Calculated properties

We ran WC on alpha-PbO2-type magnesium difluoride and found that its average volume per atom is 11.1 Å³ per atom. Measurements on MgF2 (P42/mnm) find a volume of 10.88 Å³/atom (diffraction).
When silicon(IV) oxide in P21 is calculated with non-SCC DFTB (tight binding), the average volume per atom is 13.9 Å³ per atom. Measurements on SiO2 (P3121) find a volume of 12.58 Å³/atom (diffraction).